Calculated properties

Mn₃CoAl₄ (P4/mmm)
functional: PBEsol
formation energy: -0.34 eV atom⁻¹

Mg₂Cu₃Ge (P6₃/mmc)
functional: SevenNet-0 (machine-learned potential)
formation energy: -0.21 eV atom⁻¹

Ca₂LiAuIn₄ (Amm2)
functional: r2SCAN+SOC
remark: doubtful: it includes the strain energy of another functional's geometry
formation energy: -0.54 eV atom⁻¹

C₁₂H₁₆Cl₂CuN₄O₈ (P1̄)
functional: SCAN+rVV10
formation energy: -0.19 eV atom⁻¹

B₄NP₂As (Pm)
functional: PBEsol
formation energy: -0.22 eV atom⁻¹

C2H6O6 (P21/c)
functional: SevenNet-0 (machine-learned potential)
remark: doubtful: it includes the strain energy of another functional's geometry
formation energy: -1.09 eV atom⁻¹
experiment: formation enthalpy = -1426 kJ/mol (298 K, combustion calorimetry)

Mg₂CdSnSe₄ (Fmmm)
functional: PBEsol
formation energy: -0.82 eV atom⁻¹

Ba2ZnMg (Imm2)
functional: PBEsol
formation energy: -0.07 eV atom⁻¹

In₅P₂As₂Sb (C2)
functional: GAM
formation energy: -0.07 eV atom⁻¹

CeIrAl₄Ga₂ (P4/mmm)
functional: r2SCAN
remark: doubtful: a missing or small moment may come from starting with too little spin, or none
formation energy: -0.70 eV atom⁻¹

W8Al (Immm)
functional: SevenNet-0 (machine-learned potential)
formation energy: -0.05 eV atom⁻¹

Cs₂PbF₂Br₄ (I4/mmm)
functional: PET-MAD-S 1.6 (machine-learned potential)
formation energy: -1.80 eV atom⁻¹

Ru₂PdSi₂ (P4/mbm)
functional: PBEsol
formation energy: -0.55 eV atom⁻¹

MgCdCu₃Ga (P6₃mc)
functional: WC
formation energy: -0.21 eV atom⁻¹

Au2Ni2In2BiSb (Pm)
functional: PBEsol
formation energy: -0.13 eV atom⁻¹

VZrS₂Se₂ (P3̄m1)
functional: rev-vdW-DF2
formation energy: -1.18 eV atom⁻¹

CsAl₅S₈ (C2/m)
functional: PBEsol
formation energy: -1.18 eV atom⁻¹

HfCdMg₂ (P4/mmm)
functional: LDA
formation energy: 0.01 eV atom⁻¹

AgZnNbO4 (I-4)
functional: LDA
remark: doubtful: it includes the strain energy of another functional's geometry
formation energy: -1.88 eV atom⁻¹

KAgGe₂H₆ (Pm)
functional: r2SCAN
formation energy: 0.07 eV atom⁻¹

Ge2Bi2S5 (Cm)
functional: PBEsol
formation energy: -0.31 eV atom⁻¹

C₁₂H₁₂Cl₄N₂Pd (P1̄)
functional: HSE06+D3(BJ)
remark: doubtful: it includes the strain energy of another functional's geometry
formation energy: -0.21 eV atom⁻¹

Sr4Zn (I4/mmm)
functional: LDA
formation energy: 0.00 eV atom⁻¹

Mg₂ZrSiO₆ (R3)
functional: TPSS
formation energy: -2.95 eV atom⁻¹